| crystal | symmetry | system | functional | remark | result | experimental value |
|---|---|---|---|---|---|---|
| MgHfIrAl | F-43m | - | PBE0 | - | highest Gamma-point phonon wavenumber of the calculated cell 372.1 cm-1 | - |
| Cu2ZnCl4 | P-42m | - | LDA (VWN) | - | computed energy band gap 1.2 eV | - |
| LaSn | Cmcm | - | r2SCAN | - | mean atomic volume 32 Å³ per atom | - |
| Ga6N2P3As | P3m1 | +2% biaxial strain in the (0001) plane | HISS | - | computed energy band gap 0.0 eV | - |
| Sr4SnTe5 | I4/mmm | - | DD-RSH-CAM | - | computed direct band gap 1.214 eV | - |
| Pt2PdGe | Fmmm | - | PBEsol | without LO-TO splitting | highest Γ-point phonon frequency 248 cm-1 | - |
| rock-salt scandium monosulfide | Fm-3m | +3.6% uniaxial deformation along [110] | r2SCAN | without LO-TO splitting | highest Γ-point phonon frequency 321 cm-1 | - |
| Ba5P4 | Cmce | - | PBEsol | - | minimum optical phonon frequency ω_min at the Γ point (imaginary modes negative) 25.17 cm-1 | - |
| Ba2NF | R-3m | - | HSE06 | - | computed energy band gap 1.9 eV | - |
| Ga2SbS4 | I4/m | - | LDA | - | density of electronic states g(E) within roughly 0.2 eV on either side of the Fermi level 0.552 states/eV per atom | - |
| LaSi2Sb | P4/mmm | - | HSE06 | - | highest Gamma-point phonon wavenumber of the calculated cell 227.0 cm-1 | - |
| TaW3 | Immm | - | WC | doubtful: it includes the strain energy of another functional's geometry | ΔE_f -0.1 eV per atom | - |
| Ba2Rh | P6_3mc | - | optB88-vdW | - | mean atomic volume 41 Å³ per atom | - |
| Pd2AuZn3 | P4/mmm | at a pressure of 2.5 GPa | HSE06 | - | density of electronic states g(E) within roughly 0.2 eV on either side of the Fermi level 0.204 states/eV per atom | - |
| K2Li2ThO4 | C2/m | - | PBEsol | - | mean atomic volume 16 Å³ per atom | - |
| Ba3Lu4O9 | R3 | - | PBEsol | - | computed energy band gap 3.4 eV | band gap = 5.64 eV (powder, diffuse reflectance) |
| Ni2Sn3 | P6_3/mmc | - | HSEsol | - | density of electronic states g(E) within roughly 0.2 eV on either side of the Fermi level 0.261 states/eV per atom | - |
| ilmenite-type zinc metasilicate | - | - | MACE-MPA-0 (machine-learned potential) | without LO-TO splitting | highest Γ-point phonon frequency 746 cm-1 | - |
| Mg2Ge4S3Se3 | Cm | - | evGW@r2SCAN | - | computed energy band gap 0.8 eV | - |
| In3Ga5Se5S3 | P3m1 | - | LDA | doubtful: it includes the strain energy of another functional's geometry | ΔE_f -0.6 eV per atom | - |
| ScSb3Se3Te3 | Pm | - | rVV10 | - | bulk modulus 33 GPa | - |
| VMo3N4 | P-3m1 | - | N12 | - | mean atomic volume 9 Å³ per atom | - |
| ZrIrBi | F-43m | - | PET-OMAD-S (machine-learned potential) | - | bulk modulus 132 GPa | - |
| Li2CaTiO4 | I-42m | - | PBEsol | - | c13 57.80 GPa; c33 76.87 GPa; c44 35.40 GPa; ν_VRH 0.327; longitudinal sound speed in the polycrystalline material 6.400 km s⁻¹; polycrystalline shear wave velocity 3.247 km s⁻¹ | - |